First-principles data

r2SCAN meta-GGA gives substitutional Cd on the Ag site (CdAg) (next to 8 Ag and 4 Au) in Au₂Ag₃ (space group I4/mmm) (1/15 substitution) a substitutional energy of -0.29 eV.
DFT (PBEsol) gives Mn₃Pt(111) surface (space group Pm3̄m) (thickness t = 8.3 Å) (remark: doubtful) an electron work function of 5.18 eV.
r2SCAN meta-GGA gives a neutral O vacancy (VO) in Y₆In₂NO (space group Fm3̄m) (40-atom simulation cell) a density of states within about 0.4 eV of the Fermi energy of 0.546 states/eV per atom.
r2SCAN meta-GGA predicts that a neutral Ge vacancy (VGe) in Pt₇Ge (space group Fm3̄m) (32-atom simulation cell) has a density of states within about 0.4 eV of the Fermi energy of 0.985 states/eV per atom.
HSE06 hybrid DFT predicts that TiRuAgAl (space group I4̄m2) has a calculated band gap of 0.00 eV.
mBEEF predicts that Cu₃Ge(100) surface (space group I4/mmm) (thickness t = 14.7 Å) has an electron work function of 4.72 eV. In experiments on Cu3Ge (ε1, orthorhombic, Pmmn), the work function is 4.47 eV (film, epitaxial on c-plane sapphire, average, calibrated against HOPG, KPFM).
PET-OMat-S (machine-learned potential) predicts that SrZnGa (space group P6₃/mmc) (remark: doubtful: it relaxed to a cell whose proportions differ from the given one's by over 8%) has a heat of formation of -0.37 eV/atom.
r²SCAN+D4+SOC predicts that a neutral S vacancy (VS) (site 2 of 2) in In₆TeS₂Se₃ (space group Cm) (36-site supercell, all Δμ = 0 relative to the elemental phases) (remark: doubtful: it includes the strain energy of another functional's geometry) has an E_form of 2.87 eV.
DFT (PBEsol) predicts that a thin film exposing the (110) face of Ti₃Co₂Cu (thickness ~8 Å, Rh replacing the outermost Co atoms) (remark: doubtful) has a maximum local spin moment of 0.244 μB.
DFT (PBEsol) gives PdCu₈(100) surface (space group I4/mmm) (thickness t = 15.3 Å) a specific surface energy of 1.93 J/m2.
EV93 predicts that Br substituting for Se (site 3 of 4) in W3MoS2Se4Te2 (space group P3m1) (1 in 12) (remark: doubtful) has a net spin magnetisation per cell of 0.140 μB and a maximum local spin moment of 0.028 μB.
r2SCAN meta-GGA predicts that Ru₂Ir₃Co₂(001) surface (space group C2/m) (thickness t = 15.6 Å) has a specific surface energy of 2.74 J/m2.
r2SCAN meta-GGA predicts that Rh substituting for Pt (next to 4 Cu and 8 Pt) in Pt6CuSb (space group P4/mmm) (1 in 24) has a density of states within about 0.4 eV of the Fermi energy of 0.715 states/eV per atom.
r²SCAN+SOC predicts that the (110) surface of TiAgZnIn (space group P4mm) (4.2 Å film) has an electron work function of 4.20 eV.
r²SCAN+SOC gives a neutral vanadium-on-Mo antisite defect (site 2 of 3) in VMo₇ (space group R3̄m) (32-atom cell, V-rich growth conditions) (remark: doubtful: it includes the strain energy of another functional's geometry) an E_form of -0.43 eV.
r²SCAN+SOC gives La₂Rh₂In(100) surface (space group P4/mbm) (thickness t = 7.6 Å) a calculated band gap of 0.00 eV.
HSE06 hybrid DFT gives the (100) surface of α-TeO2 (space group P41212) (12.1 Å film) a calculated direct band gap of 4.138 eV. In experiments on bulk TeO2 (alpha-TeO2 (paratellurite), P41212), the smallest direct gap is 3.79 eV (powder, diffuse reflectance spectroscopy).
SevenNet-l3i5 (machine-learned potential) gives Hf₃N (space group P6₃22) a bulk modulus of 131 GPa.
r2SCAN meta-GGA predicts that substitutional Sb on the Te site (SbTe) in Na₅CuO₂Te (space group P4/mmm) (1/4 substitution) has a substitutional energy of 2.58 eV.
optB86b-vdW gives a neutral S vacancy (VS) in ordered BeZn₂S₀.₅Se₂.₅ (space group P3m1) (48-site supercell, all Δμ = 0 relative to the elemental phases) (remark: doubtful: it includes the strain energy of another functional's geometry) an E_form of 4.02 eV.
optB86b-vdW gives substitutional Hf on the Ta site (HfTa) in TaMnPt₂ (space group P4/mmm) (1/8 substitution) (remark: doubtful: it includes the strain energy of another functional's geometry) a substitutional energy of -1.03 eV.
PBE0 gives substitutional Pb on the In site (PbIn) (site 6 of 6) in In₆Te₂Se₃S (space group P3m1) (1/18 substitution) (remark: doubtful: the k-mesh, or the interpolation on it, may be too coarse) a calculated maximum gap around the Fermi energy of 0.685 eV, a net spin magnetisation per cell of 1 μB and a maximum local spin moment of 0.183 μB.
DFT-LDA predicts that substitutional N on the S site (NS) (next to 2 Mn and 1 Ni) in MnNiS₄ (space group Imma) (6.25% N-doped) (remark: not the ground state) has a density of states within about 0.4 eV of the Fermi energy of 0.497 states/eV per atom, a spin polarization near the Fermi level of -12.74 %, a net spin magnetisation per cell of 9.255 μB and a maximum local spin moment of 2.532 μB.
DD-PBE0 gives a neutral O vacancy (VO) (next to 2 Cd and 2 Zn) in MgCdZnO₃ (space group P4̄m2) (48-atom simulation cell) a calculated maximum gap around the Fermi energy of 2.312 eV and a calculated E_LUMO − E_HOMO of 2.312 eV.
HSE06 hybrid DFT gives substitutional Sn on the Pb site (SnPb) in FrPbF₃ (space group R3c) (1/6 substitution) a substitutional energy of 0.32 eV.
PBEsol+DMFT predicts that a two-dimensional structure of HfZrNbS₆ (space group P312) (layer number N = 1) has a largest screened d-shell local moment in the paramagnetic phase of 0.330 μB, an instantaneous d-shell moment (maximum over sites) of 1.669 μB and a quasiparticle mass enhancement 1/Z of 1.153.
r2SCAN meta-GGA gives SrNi₂Si (space group Pmmn) a density of states within about 0.4 eV of the Fermi energy of 0.446 states/eV per atom.
mBEEF predicts that ordered LaPdAl₁.₅Ga₀.₅Ge (space group C2) has a density of states within about 0.4 eV of the Fermi energy of 0.252 states/eV per atom.
r2SCAN meta-GGA gives Ag₂Cu₃(101) surface (space group P4/nmm) (thickness t = 11.3 Å) a density of states within about 0.2 eV of the Fermi energy of 0.261 states/eV per atom.
PET-OMat-S (machine-learned potential) predicts that Ga₄N₃P(112̄0) surface (space group R3m) (thickness t = 8.3 Å) has a specific surface energy of 0.82 J/m2.
DFT-LDA gives a neutral Tl-on-La antisite defect (TlLa) in LaYTl₂S₄ (space group P2/m) (32-atom simulation cell) a calculated maximum gap around the Fermi energy of 1.005 eV and a calculated E_LUMO − E_HOMO of 0.077 eV.
r²SCAN+SOC predicts that P substituting for N in Zr6N (space group C2/m) (1 in 4) has a density of states within about 0.4 eV of the Fermi energy of 0.855 states/eV per atom.